Calculated properties

[PBE+D3(BJ)] β-indium(III) selenide: atomic volume = 25 Å³ per atom; vs measured: volume = 27.85 Å³/atom (diffraction)
[GGA-PBEsol] ordered GeS0.5Se1.5 in No. 5, +1.2% biaxial strain in the (001) plane: atomic volume = 26 Å³ per atom